Calculated properties

Sn₅Ge₇ [C2] by r2SCAN -> distance from tin to the closest atom in its first coordination shell 2.669 Å, longest center-to-vertex distance in the Sn coordination polyhedron 2.881 Å
Ni₂TlSe₂ [I4/mmm] by PBEsol -> density of states N(E) averaged over approximately EF ± 0.2 eV 0.924 states/eV per atom, unscreened plasma energy averaged over polarisation directions 4.066 eV, in-plane Drude plasma frequency 4.473 eV, Drude ħω_p (c-axis component) 3.098 eV, direction-averaged ρλ 11.54 10⁻¹⁶ Ω m², in-plane ρ0 × λ (⊥ c) 9.692 10⁻¹⁶ Ω m² [expt.: plasma energy = 4.51 eV (roughly, in the basal plane, with narrow and broad Drude terms together, at 300 K, by optical reflectance, on a single crystal), plasma energy = 4.51 eV (single crystal, in the basal plane, 300 K, reflectance)]
ordered Hf₀.₅Zr₀.₅O₂ [P4̄m2] by PBE (remark: doubtful) -> static relative permittivity 137.9 [expt.: Hf0.5Zr0.5O2 (alloy, mixed orthorhombic/tetragonal): static permittivity = 36 (298 K, 10 nm ALD film, oxygen-rich (10 s ozone dose), 1 kHz, zero bias, small-signal capacitance)]
ordered WS₁.₅Te₀.₅ [Pmc2₁], -2.4% uniaxial strain along [100] by r2SCAN+rVV10 -> calculated band gap Eg 0.90 eV
W₃MoS₄Se₄ [Pm] by PET-MAD-S 1.6+D3(BJ) (machine-learned potential) -> mean atomic volume 19.3 Å³/atom
TaVN₂ [Pmm2] by r2SCAN -> density of states N(E) averaged over approximately EF ± 0.2 eV 0.070 states/eV per atom
zirconium (Zr) [Fm3̄m] by PBEsol -> mean atomic volume 22.2 Å³/atom [expt.: Zr (Im-3m): volume = 23.72 Å³/atom (diffraction)]
Co₂Pd₂GeSi₃ [Pm], on the lattice of Co2Ni2GeSi3 by PBE -> calculated band gap Eg 0.00 eV
Hf3ZrO8 [P-4m2] by r2SCAN -> density 9.472 g/cm3, mean nearest-neighbour distance 2.057 Å, lattice constant a 3.571 Å, c-axis lattice parameter 10.37 Å, ⟨dNN⟩ (Zr site, 4-fold coordination) 2.067 Å
Pb₅HgSe₅Te [P3m1] by PBEsol -> mean atomic volume 34.8 Å³/atom
cubic barium titanium oxide [Pm3̄m], -2% biaxial strain in the (001) plane by B3LYP -> calculated minimum direct band gap 3.452 eV [expt.: unstrained BaTiO3 (Pm-3m): band gap = 3.41 eV (thermal gap from high-temperature equilibrium conductivity (above 600 C), conductivity minimum vs PO2)]
LiAg3Pd2H4 [Amm2], +2% uniaxial strain along [100] by MS2 -> calculated band gap Eg 0.00 eV
ordered Si₂.₅Ge₀.₅P₄ [Pm], -3% biaxial strain in the (010) plane by PBE -> longest center-to-vertex distance in the Ge coordination polyhedron 2.422 Å, relative change in the (010) interplanar spacing 1.157 %
TiNbCo₄ [F4̄3m], -1.5% biaxial strain in the (110) plane by PET-MAD-S 1.6 (machine-learned potential) -> total energy per atom referenced to zero strain 6.652 meV atom⁻¹, average in-plane stress (tensile positive) -6.092 GPa
CsFeTa₂O₇ [Pmc2₁] by PBE+U -> maximum local spin moment 4.250 Bohr magnetons
NaLiTe2 [P63/mmc] by PBE -> lattice constant a 4.793 Å, c-axis lattice parameter 11.95 Å, density 3.982 g/cm3, mean nearest-neighbour distance 2.979 Å
A15 Mo₃Pt, -2.4% uniaxial strain along [111] by EAM (force field) -> mean atomic volume 15.9 Å³/atom [expt.: unstrained Mo3Pt (Pm-3n): volume = 15.50 Å³/atom (diffraction)]
orthorhombic tridymite (silicon(IV) oxide) [C222₁], +2.4% uniaxial strain along [100] by non-SCC DFTB (tight binding) -> mean atomic volume 14.4 Å³/atom [expt.: unstrained SiO2 (C2221): volume = 15.08 Å³/atom (diffraction)]
Na2LiSbO4 [P-6m2] by SevenNet-l3i5 (machine-learned potential) -> ΔEf -1.31 eV/atom
B-Ta2O5 [C2/c], +2.25% biaxial strain in the (010) plane by r2SCAN (remark: doubtful) -> total energy per atom referenced to zero strain 10.10 meV atom⁻¹
BiAl₃O₆ [Cm] by PBEsol -> calculated minimum direct band gap 1.616 eV
ZrTi₂PtSi₄ [Pm] by PBE -> distance from zirconium to the closest atom in its first coordination shell 2.682 Å, longest center-to-vertex distance in the Zr coordination polyhedron 2.719 Å
Zr3HfO8 [P-4m2], +1.5% biaxial strain in the (110) plane by SevenNet-0 (machine-learned potential) -> total energy per atom referenced to zero strain 5.159 meV atom⁻¹, average in-plane stress (tensile positive) 4.604 GPa
SiGe5N8 [Pm] by PBE+D3(BJ) (remark: doubtful: it includes the strain energy of another functional's geometry) -> ΔEf -0.30 eV/atom
ScB2N3 [P3m1] by PET-MAD-S 1.6 (machine-learned potential) (remark: doubtful: it includes the strain energy of another functional's geometry) -> ΔEf -0.71 eV/atom
L10 VIr [P4/mmm], +1.5% biaxial strain in the (001) plane by revPBE -> density of states N(E) averaged over approximately EF ± 0.2 eV 1.170 states/eV per atom, ⟨vF⟩ 3.975 10⁵ m/s, average in-plane stress (tensile positive) 5.729 GPa
MoTaS₂Se₂ [P3m1] by vdW-DF-C09 -> density of states N(E) averaged over approximately EF ± 0.2 eV 0.440 states/eV per atom
Na₂TaNbN₄ [C2/m] by PBE -> ΔEf -0.86 eV/atom
SnGeSi₄N₈ [Pm], +2.4% uniaxial strain along [100] by RPBE -> calculated band gap Eg 2.59 eV
Ba₃ZnP₂S [P4/mmm], at 0.5 GPa by PBE+D3(BJ) (remark: without LO-TO splitting) -> highest phonon wavenumber at q = 0 (without LO–TO splitting) 410 cm^-1
Zr₄CN₃ [R3̄m], -1.2% biaxial strain in the (0001) plane by PW91 -> density of states N(E) averaged over approximately EF ± 0.2 eV 0.282 states/eV per atom
LiCrMn₃O₈ [P1̄] by PBE+U -> maximum local spin moment 2.729 Bohr magnetons